Computed values

[HSEsol] rhombohedral MgMnCo2 (space group R-3m, no. 166), in the MgMnRh2 lattice: calculated bandgap energy = 0.00 eV
[r²SCAN] orthorhombic SrMnPtAs2 (space group F222, no. 22): calculated bandgap energy = 0.00 eV
[HSE03] monoclinic In2Ga2PAs3 (space group Cc, no. 9), P1 atomic arrangement with 58% mixed pairs: calculated bandgap energy = 0.64 eV
[HSE06] NdAuIn3 (space group I4mm), on the lattice of NdCuIn3: calculated bandgap energy = 0.00 eV
[HSE12s] orthorhombic silver aluminum sulfide (space group Pna21, no. 33), ε_[001] = -1.5%, uniaxial: calculated bandgap energy = 3.50 eV [experiment: AgAlS2 (I-42d): band gap = 3.19 eV (the energy of the direct band-edge exciton, at 300 K, by thermoreflectance spectroscopy, on a single crystal)]
[HSE06] tetragonal MgSc2Fe (space group P4/mmm, no. 123), (001) in-plane biaxial strain of -1%: calculated bandgap energy = 0.00 eV
[GW (G0W0 from r²SCAN)] layered perovskite strontium pyroniobate (space group Cmc21, no. 36), (001) in-plane biaxial strain of -4.5%: calculated bandgap energy = 4.90 eV [experiment: unstrained Sr2Nb2O7 (layered perovskite, Cmc21): band gap = 3.9 eV]
[PBEsol] ScMn3S4 (space group R-3m): calculated bandgap energy = 0.00 eV
[HSE06] triclinic Cu2HPSe4 (space group P1, no. 1): calculated bandgap energy = 1.30 eV
[r²SCAN] tetragonal LiAgAl2Se4 (space group I-4, no. 82): calculated bandgap energy = 2.61 eV
[MS1] tetragonal zirconia, sheared by +1.5% between the [001] and [110] axes: calculated bandgap energy = 4.59 eV [experiment: unstrained ZrO2 (tetragonal, P42/nmc): band gap = 5.8 eV]
[r²SCAN0] tetragonal Cs2TlCl5 (space group I4mm, no. 107), ε_[110] = +1.5%, uniaxial: calculated bandgap energy = 4.49 eV
[HSE06] trigonal RbCuGeF6 (space group P312, no. 149): calculated bandgap energy = 3.10 eV
[OFR2] Ba2FePtO6 (space group Fm-3m), +0.8% biaxial strain in the (110) plane: calculated bandgap energy = 0.00 eV
[PBEsol] ScZr4TiGe4 (space group P4/m): calculated bandgap energy = 0.00 eV
[HSE06] Hf4C3O (space group Cmmm): calculated bandgap energy = 0.00 eV
[PBEsol] orthorhombic TaVW6 (space group Cmmm, no. 65): calculated bandgap energy = 0.00 eV
[SCAN] cubic K3SeF (space group Pm-3m, no. 221), in the K3TeF lattice: calculated bandgap energy = 2.60 eV
[HSE06] zinc-blende cobalt mononitride: calculated bandgap energy = 0.00 eV
[HISS] monoclinic CsTlIn2ICl3 (space group Cm, no. 8): calculated bandgap energy = 2.77 eV
[HSE06+D3(BJ)] hexagonal NbMo2Se4Te2 (space group P-6m2, no. 187), +1.6% [11-20] uniaxial strain, lateral dimensions fixed: calculated bandgap energy = 0.00 eV
[HSE06] orthorhombic MgCd2Hg2Te5 (space group Imm2, no. 44): calculated bandgap energy = 1.08 eV
[PBEsol] tetragonal MgNi2O4 (space group I41/a, no. 88), without spin polarization: calculated bandgap energy = 0.00 eV
[WC] hexagonal barium rhodate (space group P63/mmc, no. 194): calculated bandgap energy = 0.00 eV
[PBEsol] Mg4La2NdPd4 (space group Immm), on the lattice of Mg4La2NdAg4: calculated bandgap energy = 0.00 eV
[PBEsol] NbO2 (space group Pbca): calculated bandgap energy = 0.00 eV [experiment: NbO2 (I41/a): band gap = 0.88 eV]
[optB88-vdW] CaPbSeS (space group P4mm): calculated bandgap energy = 0.69 eV
[r²SCAN] Rb2CdTiO4 (space group I-4): calculated bandgap energy = 3.57 eV
[HSE06] tetragonal Cs2PdHgBr6 (space group I4/mmm, no. 139), -3% [100] uniaxial strain, lateral dimensions fixed: calculated bandgap energy = 2.42 eV
[HISS] monoclinic BaBiO3 (space group C2/m), at 12 GPa: calculated bandgap energy = 1.56 eV
[PBEsol] Y2SnC (space group P63/mmc): calculated bandgap energy = 0.00 eV
[HSE06] La2Sc4Bi2S (space group Cm): calculated bandgap energy = 0.00 eV